DFT results

We ran MS2 on BaAl2HfO6 (P4/mmm) (remark: doubtful: it includes the strain energy of another functional's geometry) and found that its E_form is -2.90 eV atom⁻¹.

We ran r2SCAN+D3(BJ) on HfPtSe2Te2 (P2/m, #10) (pressurized to 4 GPa) and found that its distance from selenium to the furthest atom in its first coordination sphere is 2.644 angstrom and its relative change in volume ΔV/V_0 is -10.32 %.

We ran DFT (LDA) on PtSi (Fm-3m, #225) (remark: doubtful: it includes the strain energy of another functional's geometry) and found that its E_form is -0.34 eV atom⁻¹. Measurements on PtSi (Pnma) find a formation enthalpy of -120 kJ/mol (298.15 K).

When ordered Na0.5Li0.5S (P63/mmc, #194) (under biaxial strain of -3% in the (0001) plane) is calculated with HSE06@PBE, the computed direct band gap is 1.713 eV.